KLiH2S2 in P-4m2, at 8 GPa by HSE06@PBE => calculated smallest direct gap 3.764 eV
Ga4PAs3 in Amm2, +2.4% uniaxial strain along [100] by HSE06@PBE => calculated smallest direct gap 0.980 eV [lab value: Ga4PAs3 (alloy, F-43m): band gap = 1.72 eV (film, photoluminescence)]
Tl2CdSnTe4 in I-42m by WC => calculated smallest direct gap 0.495 eV
ordered AlAs0.875Sb0.125 in Pm by HSE06@PBE => calculated smallest direct gap 1.920 eV
Ga3AlSb3As in Amm2, -1.2% biaxial strain in the (001) plane by r²SCAN => calculated smallest direct gap 0.272 eV
CuPt-ordered GaP0.5As0.5 by HSE => calculated smallest direct gap 1.930 eV [lab value: GaP0.5As0.5 (alloy, F-43m): smallest direct gap = 2.04 eV (polycrystal, 1e+17 carriers per cm³, 300 K, electroreflectance)]
Ca2ZnO3 in Immm, +1.2% biaxial strain in the (001) plane by HSE06@PBE => calculated smallest direct gap 4.201 eV
NaPO3 in R-3c, +3% biaxial strain in the (0001) plane by r²SCAN => calculated smallest direct gap 4.329 eV